DFT results

When MgRh4ZnGa2 (P4/mmm) (P4/mmm order with 33% unlike pairs) is calculated with SOGGA, the density of states within about 0.4 eV of the Fermi level is 0.322 states/eV per atom. When Mo3PtB4 (Pmmm) is calculated with r²SCAN+rVV10, the density of states within about 0.2 eV of the Fermi level is 0.448 states/eV per atom. We ran PET-OMat-S (machine-learned potential) on the Sc-Ta-Pt-Ga compound ScTaPt₄Ga₂ (P-6m2) (P = 9 GPa) and found that its volume is 16.3 Å³/atom. We ran DFT-r2SCAN on Hg₆S₂SeTe₃ (C2/m) (with the lattice vectors of Pb₆S₂SeTe₃) and found that its density of states within about 0.4 eV of the Fermi level is 0.514 states/eV per atom. We ran r²SCAN+rVV10 on the vanadium rhenium selenide VReSe₄ (Cm) (P = 4 GPa) and found that its density of states within about 0.2 eV of the Fermi level is 0.337 states/eV per atom. When Al2GaP3 (Immm) is calculated with DFT-r2SCAN, the volume is 16.3 Å³/atom. When Li₃AsO₄ (lithium arsenate) (P-43n) (biaxial ε_∥ = +3%, (001) plane) is calculated with DFT-PBEsol, the onset of strong absorption (10 per μm) is 4.651 eV, the reflectance at 589 nm is 8.816 %, the refractive index at 589 nm is 1.845, the extinction coefficient at 589 nm is 0.000, the refractive index at 193 nm is 1.907 and the extinction coefficient at 193 nm is 0.775. When the Pd-Pt-In compound PdPt₃In₄ (Im-3m) (uniaxially strained by +1.5% along [110]) is calculated with CHGNet 0.3.0 (machine-learned potential), the energy relative to the unstrained cell is -0.362 meV/atom and the uniaxial stress, positive in tension is -0.390 GPa. When the Co-Ni-Cu-Ru compound Co₂Ni₂CuRu₂ (Pm) is calculated with DFT-PBEsol, the magnetic moment is 0.31 μB/atom. When orthorhombic CuO₂Sr (uniaxially strained by -2.4% along [001]) is calculated with DFT-PBEsol, the volume is 13.9 Å³/atom. We ran DFT-r2SCAN on the Ti-Co compound Ti₂Co₇ (C2/m) (remark: doubtful) and found that its magnetic moment is 1.06 μB/atom. In experiments on InN (P63mc) at ambient pressure, the volume is 15.39 Å³/atom (diffraction). We ran vdW-DF-C09 on zincblende indium nitride (P = 5 GPa) and found that its volume is 15.4 Å³/atom.